Simulation summary

Task: estimate the r2SCAN result for chalcopyrite CuBSe2(102) surface.
Answer: γ_surf 0.38 J m⁻²

Q: What does HSE06, with r2SCAN's spin-orbit correction give for KSi3As3 (Pbam, No. 55) (light: 520, lifetime: 1, gap: HSE06, bands: semilocal, electron mobility: 5100, hole mobility: 4300) (remark: with an input set by hand)?
A: The calculated band gap E_g in the photovoltaic cell is 2.02 eV.

Q: What does r2SCAN+D4 give for ZnC5PO3NH6Cl2 (P21/c)?
A: The formation energy is -0.75 eV per atom.

Q: What does derived from r2SCAN and from AFQMC on cohesion (with the RPA's size correction) give for Be2PN3 (Cmc21, No. 36)?
A: The atomization energy per unit volume calculated with AFQMC is 0.687 eV/Å³.

Task: estimate the HSE06 result for Ga3AlO6 (P-1).
Answer: calculated E_g 4.63 eV
As measured, Al0.5Ga1.5O3 (alloy, monoclinic beta, C2/m) has a band gap of 5.15 eV (film, XPS energy loss onset).

Q: What does r2SCAN+rVV10 give for CaGeTe2 (P4/mmm)?
A: The formation energy is -0.92 eV per atom.

Task: estimate the HSE06 result for NiBa3O4 (R-3c, No. 167).
Answer: calculated E_g 3.64 eV

Q: What does HSE06 give for ZnCdSi2As4 (I-4, No. 82)?
A: The formation energy is -0.22 eV per atom.